Within r²SCAN+rVV10, GaPTeS3 (P1) is found to have a volume of 25 Å3/atom.

C15H18N2O5 (P-1) was studied in r²SCAN+rVV10, where its volume equals 9 Å3/atom.

Tl2HfF6 (P-3m1) was studied in DFT (r2SCAN), where its volume equals 17 Å3/atom.

cobalt(IV) oxide (CoO2) (Pnma) was studied in r²SCAN+U, where its volume equals 10 Å3/atom. As measured, CoO2 (Cm) has a volume of 10.12 Å³/atom (diffraction).

C4H16Cl2CuN4O8 (P-1) was studied in r²SCAN+U+rVV10, where its volume equals 9 Å3/atom. In experiments on C4H16Cl2CuN4O8 (P-1), the volume is 9.48 Å³/atom (293 K, diffraction).

Within DFT (r2SCAN), HfNiPt (P4/nmm) is found to have a volume of 16 Å3/atom.

Ag3TaSe4 (P-43m) was studied in r²SCAN+rVV10, where its volume equals 29 Å3/atom.

Within DFT (r2SCAN), K3CuF7 (P4/mbm) is found to have a volume of 15 Å3/atom.